Computed values

ordered Sc$_{0.4}$In$_{0.2}$Ga$_{0.4}$N (space group Immm), in the Sc$_{2}$InAl$_{2}$N$_{5}$ lattice by r2SCAN meta-GGA -> CBM effective mass 0.54 mₑ
Cu2NiBi (space group Fm-3m) by GGA-PBEsol -> frequency of the lowest Γ-point optical mode (negative values denote imaginary frequencies) 84.96 1/cm
RhCoAl$_{2}$ (space group Fm-3m) by GGA-PBEsol -> ρ$_{calc}$ 7.242 g cm⁻³, mean nearest-neighbour (NN) spacing 2.524 Å, unit cell dimension a 5.828 Å, mean distance between the rhodium site and the 8 closest atoms 2.524 Å
HfSnS$_{4}$ (space group C2/m), uniaxially strained by -3.6% along [001] by PBE+D3(BJ) -> longest Hf–neighbour distance in the first coordination sphere 2.551 Å, average lateral strain 0.940 %
Al$_{6}$P$_{5}$As (space group P3m1), pressure: 1 GPa by GGA-PBEsol -> computed energy band gap 1.1 eV
TlGa3AlAs5 (space group R3m) by r2SCAN meta-GGA -> average volume per atom 24 A^3/atom
Ni2AuSn (space group F-43m) by revPBE -> density of states within about 0.2 eV of the Fermi energy 0.655 states/eV per atom, average electron speed at the Fermi level 5.575 10⁵ m/s
BiAsSeTe$_{2}$, atomically thin sheet, in the BiSbSeTe$_{2}$ lattice by GGA-PBEsol -> CBM depth below vacuum 4.9 eV
CuO, sheet, on the lattice of SnO by GGA-PBE (remark: without LO-TO splitting) -> highest Γ-point phonon frequency 557 1/cm
ordered Ga$_{0.5}$Al$_{0.5}$As$_{0.5}$Sb$_{0.5}$ (space group P3m1) by PET-OMAD-S (machine-learned potential) -> frequency of the lowest Γ-point optical mode (negative values denote imaginary frequencies) 51.76 1/cm
Cd$_{2}$AsI (space group R-3m), (10-10) in-plane biaxial strain of -2% by GGA-PBEsol -> density of states within about 0.2 eV of the Fermi energy 0.233 states/eV per atom, average electron speed at the Fermi level 6.256 10⁵ m/s, E$_{strain}$ 5.337 meV/atom, avg. in-plane stress (+ = tension) -1.545 GPa
Li$_{2}$PdO$_{2}$ (space group Immm) by GGA-PBE -> static k value 12
Re3S4Se2, sheet by GGA-PBEsol (remark: doubtful) -> electron work function 4.1 eV
ordered InP$_{0.5}$Sb$_{0.5}$ (space group R-3m) by GGA-PBEsol -> ΔH$_{f}$ 0.0 eV atom⁻¹
Pd (space group Fm-3m) by PBE+SOC -> K$_{0}$ 165 GPa [measured: bulk modulus = 193 GPa (fcc, 298 K, from elastic constants)]
KLaTi$_{2}$O$_{6}$ (space group P4/mmm) by GGA-PBEsol -> average volume per atom 12 A^3/atom
ordered Sn$_{0.4}$Si$_{0.6}$ (space group Cm), (001) in-plane biaxial strain of +2% by PET-OMat-S (machine-learned potential) -> average volume per atom 27 A^3/atom
B2 NiZn, uniaxially strained by -1.2% along [001] by GGA-PBE (remark: doubtful) -> E$_{strain}$ -0.068 meV/atom, uniaxial stress (tension positive) 0.157 GPa
V$_{4}$CN$_{3}$ (space group Pmmm) by MACE-MPA-0 (machine-learned potential) -> frequency of the lowest Γ-point optical mode (negative values denote imaginary frequencies) 31.55 1/cm
ordered Mg$_{0.5}$Zn$_{0.5}$O (space group R-3m) by r2SCAN meta-GGA -> CBM effective mass 0.31 mₑ
SrPbTi2O6 (space group I4mm), +1.5% uniaxial strain along [100], other dimensions held by PET-MAD-S 1.6+D3(BJ) (machine-learned potential) -> E$_{strain}$ 2.591 meV/atom, uniaxial stress (tension positive) 4.473 GPa
Ag$_{3}$Zn$_{2}$ (space group R-3m) by PET-MAD-S 1.6 (machine-learned potential) (remark: without LO-TO splitting) -> highest Γ-point phonon frequency 188 1/cm
rocksalt AlN by DFT-LDA (remark: without LO-TO splitting) -> highest Γ-point phonon frequency 478 1/cm [measured: AlN (F-43m): highest zone-centre phonon = 646 cm⁻¹ (film, infrared spectroscopic ellipsometry)]
GaY$_{3}$N$_{4}$ (space group P-43m) by GGA-PBEsol -> average volume per atom 16 A^3/atom